First-principles data

With LDA, we obtain for rhombohedral In4 S1 Se3 (space group R3m, rhombohedral) (under 1 GPa pressure) (remark: doubtful: the gap is so narrow that the bands may be crossed or inverted) a computed min. direct gap of 0.087 eV.
Calculations on rhombohedral Al3 Ga1 O6 (space group R3, rhombohedral) (biaxially strained by -1.2% in the (0001) plane) with r²SCAN yield a computed min. direct gap of 5.575 eV. Experimentally, Al3 Ga1 O6 (alloy, R-3c) has a band gap of 7.88 eV (film, XPS energy-loss onset).
Calculations on trigonal AlAsO4 (aluminum arsenate) (space group P3221, trigonal) with PBE yield a computed min. direct gap of 3.871 eV.
Calculations on rhombohedral Ge1 Li2 O6 Te1 (space group R3, rhombohedral) with GLLB-SC yield a computed min. direct gap of 3.522 eV. In experiments on it, the band gap is 4.65 eV (powder, diffuse reflectance).
With GW (G0W0@PBEsol), we obtain for SnGe3S4 (space group Pm) a computed min. direct gap of 1.559 eV. Experiment gives Ge0.75Sn0.25S (Pnma) a smallest direct gap of 1.43 eV (nanostructure, diffuse reflectance).
Calculations on trigonal ZnSiN2 (zinc silicon nitride) (space group P3m1, trigonal) (strained +2.25% in shear between [11-20] and [1-100]) with PBEsol yield a computed min. direct gap of 0.716 eV.
With GLLB-SC, we obtain for KScSn2O6 (space group Pmm2) (+1.5% biaxial strain in the (010) plane) a computed min. direct gap of 3.466 eV.
Calculations on cubic SrTiO3 (space group Pm-3m) (+2.4% biaxial strain in the (110) plane) with PBE0 yield a computed min. direct gap of 4.181 eV. In experiments on unstrained SrTiO3 (cubic perovskite, Pm-3m), the smallest direct gap is 3.75 eV.
With HSE06, we obtain for cubic Ba2 O6 Ti1 Zr1 (space group Fm-3m, cubic) (+3% [001] uniaxial strain) a computed min. direct gap of 3.829 eV.
Calculations on zincblende SiGe with PBE0 yield a computed min. direct gap of 3.280 eV.
With PBEsol, we obtain for AlB5N6 (space group Cm) (-1.2% biaxial strain in the (100) plane) a computed min. direct gap of 5.585 eV.
With PBE0@PBE, we obtain for orthorhombic Cd4 Se1 Te5 Zn2 (space group Pmm2, orthorhombic) (biaxially strained by +1.6% in the (010) plane) a computed min. direct gap of 1.937 eV.
With r2SCAN+rVV10, we obtain for cubic NbFeSb (niobium iron antimonide) (space group F-43m, cubic) a computed min. direct gap of 1.418 eV.
Calculations on trigonal SrCeO3 (strontium cerate) (space group P3m1, trigonal) (biaxially strained by +2.4% in the (0001) plane) with B3LYP yield a computed min. direct gap of 3.597 eV.
With MS2, we obtain for Al2PAs (space group P3m1) (+1.5% biaxial strain in the (0001) plane) a computed min. direct gap of 2.597 eV.
Calculations on Sn3N4 (space group P31c) with PBE0@PBE yield a computed min. direct gap of 2.300 eV. Experiment gives Sn3N4 (γ, spinel, Fd-3m) a band gap of 1.55 eV.